| formula | space group | system | method | remark | result | experiment |
|---|---|---|---|---|---|---|
| W | No. 229 | (110) surface, t_film = 8.9 Å | DFT (r2SCAN) | doubtful: it includes the strain energy of another functional's geometry | surface energy per unit area 3.6 J/m² | W (Im-3m): mean surface energy = 2.9 J/m² (crystal-vapour) |
| ordered Ta0.5Nb3.5CN | No. 6 | - | PET-OMat-S (machine-learned potential) | - | E_form -0.7 eV per atom | - |
| NbWS4 | P-6m2 | Sc substituting for Nb, 1 in 4 | DFT-PBE | doubtful: it includes the strain energy of another functional's geometry | substitution energy E_sub -0.1 eV | - |
| K3BaSe2Cl | No. 123 | neutral K interstitial, 28-atom host supercell | DFT-PBEsol | doubtful | calculated maximum gap around the Fermi energy 0.642 eV | - |
| Sr2SbVO6 | Amm2 | - | DFT-PBEsol | - | near-Fermi-level density of states (DOS, window half-width ≈ 0.4 eV) 0.247 states/eV per atom; spin polarisation of the electronic states near the Fermi level 65.84 %; largest on-site spin moment 0.486 μ_B | - |
| WTeS | No. 8 | - | rev-vdW-DF2 | - | orientationally averaged effective hole mass (harmonic average) 1.113 m_e; formation energy referenced to the R3m phases of WS2 and WTe2 23.54 meV/atom | - |
| ordered Hf0.25Zr0.75Mn2 | No. 156 | - | DFT-PBEsol | - | mean atomic volume 14 Å³ per atom | - |
| NiCuAl2 | P2/m | Si substituting for Al (next to 6 Al, 2 Cu and 4 Ni), 1 in 16 | DFT (r2SCAN) | - | near-Fermi-level density of states (DOS, window half-width ≈ 0.4 eV) 0.346 states/eV per atom | - |
| CdHgTe2 | R3m | (11-20) surface, 9.4 Å film | DFT (LDA) | - | calculated Eg (direct) 0.812 eV | - |
| corundum-type In2O3 | R-3c | (0001) surface, 12.1 Å film | rVV10 | - | electron affinity χ 5.1 eV | In2O3 (Ia-3): electron affinity = 4.45 eV |
| rutile MoO2 | - | (001) surface, t_film = 6.3 Å | DFT-PBEsol | - | mean NN distance 1.864 Å; geometric slab thickness excluding atomic radii 4.641 Å; minimum distance between any two atoms 1.846 Å | - |
| Au2ZnSiO4 | No. 164 | - | PBE+D3(BJ) | doubtful | near-Fermi-level density of states (DOS, window half-width ≈ 0.4 eV) 0.551 states/eV per atom | - |
| CuZnSe2 | R3m | (11-20) surface, 7.9 Å film | r2SCAN+D3(BJ) | doubtful: it includes the strain energy of another functional's geometry | surface energy per unit area 0.6 J/m² | - |
| Ti3CN2 | No. 164 | neutral C-on-N antisite, 24-atom host supercell | DFT-PBE | - | near-Fermi-level density of states (DOS, window half-width ≈ 0.4 eV) 0.342 states/eV per atom | - |
| α-GeSe | - | sheet, layer count 3 | rev-vdW-DF2 | - | mean NN distance 2.569 Å; thickness d from the bottommost to the topmost atom 13.67 Å; average layer-to-layer distance 5.524 Å | - |
| Fe | - | (001) film, ≈7-Å-thick layer | DFT-PBEsol | - | near-Fermi-level density of states (DOS, window half-width ≈ 0.2 eV) 1.121 states/eV per atom; spin polarisation of the electronic states near the Fermi level -40.02 %; largest on-site spin moment 2.940 μ_B | - |
| BaAg2S2 | No. 164 | - | DFT-PBEsol | - | unit-cell parameter a 4.300 Å; lattice constant c 7.120 Å | a = 4.386, c = 7.194 Å (diffraction) |
| ordered Al0.5Ga0.5Se | - | sheet | DFT (LDA) | doubtful: it includes the strain energy of another functional's geometry | alloy formation energy referenced to the corresponding GaSe and AlSe sheets -14.71 meV/atom | - |
| BiTeF | No. 186 | I on the Te site, substituted fraction x = 1/8 | r2SCAN+D3(BJ) | - | unit-cell parameter a 4.178 Å; lattice constant c 10.75 Å; average bond length at the dopant site (3 nearest neighbors) 3.192 Å; relative variation of the volume per atom 0.353 % | - |
| ecandrewsite (ZnTiO3) | - | (0001) surface, t_film = 4.6 Å | DFT-PBEsol | - | electron affinity χ 3.2 eV | - |
| orthorhombic MgSiN2 | Pna21 | (100) surface, 10.6 Å film | DFT-PBE | - | ionization energy 4.8 eV | - |
| ordered K0.75Na0.25H | No. 221 | - | DFT-PBEsol | - | Voigt–Reuss–Hill shear modulus 12.38 GPa; modulus of elasticity (Hill average) 29.70 GPa; Poisson's ratio (Voigt–Reuss–Hill average) 0.200; longitudinal acoustic velocity (polycrystalline average) 4.714 km/s; transverse sound velocity vt of the polycrystalline aggregate 2.888 km/s; Debye temperature ΘD from the average sound velocity 348.6 K | - |
| chalcopyrite CuInS2 | No. 122 | (110) surface, t_film = 5.9 Å | WC | - | ionization energy 5.3 eV | CuInS2 (I-42d): ionisation energy = 5.05 eV |
| NaAuO2 | No. 12 | (100) surface, t_film = 6.0 Å | PBE+D4 | - | calculated energy gap 1.1 eV | - |
| Ba2SiGeO6 | P21 | - | vdW-DF-cx | doubtful: it includes the strain energy of another functional's geometry | formation energy referenced to the P212121 phases of BaGeO3 and BaSiO3 4.060 meV/atom | - |
| RuCoSi2 | No. 4 | (100) surface, t_film = 9.1 Å | DFT-PBE | - | magnetic moment 0.0 μB/atom | - |
| Zn2SSe | P3m1 | neutral Se vacancy, under -3% of biaxial strain in the (0001) plane, 36-atom cell, from the pure elements | SevenNet-l3i5 (machine-learned potential) | - | defect formation enthalpy ΔHf 2.7 eV | - |
| Al3Cu | No. 221 | - | PET-OMat-S (machine-learned potential) | - | Voigt–Reuss–Hill shear modulus 26.86 GPa; modulus of elasticity (Hill average) 74.28 GPa; mixing energy relative to Al and Cu in the Fm-3m structure -26.99 meV/atom; Poisson's ratio (Voigt–Reuss–Hill average) 0.383; longitudinal acoustic velocity (polycrystalline average) 5.956 km/s; transverse sound velocity vt of the polycrystalline aggregate 2.595 km/s | - |
| Ca2NCl | No. 166 | Si on the N site, substituted fraction x = 1/7 | DFT-PBEsol | - | unit-cell parameter a 3.694 Å; lattice constant c 19.81 Å; average bond length at the dopant site (6 nearest neighbors) 2.737 Å; relative variation of the volume per atom 5.721 % | - |
| TiSi | No. 65 | (010) surface, t_film = 6.2 Å | DFT-PBE | - | near-Fermi-level density of states (DOS, window half-width ≈ 0.2 eV) 0.720 states/eV per atom | - |
| Ir2Pd3 | No. 71 | (001) surface, t_film = 20.3 Å | DFT-PBEsol | - | near-Fermi-level density of states (DOS, window half-width ≈ 0.2 eV) 1.451 states/eV per atom | - |
| TiMo2WGe8 | Pm | - | DFT (r2SCAN) | - | calculated energy gap 0.0 eV | - |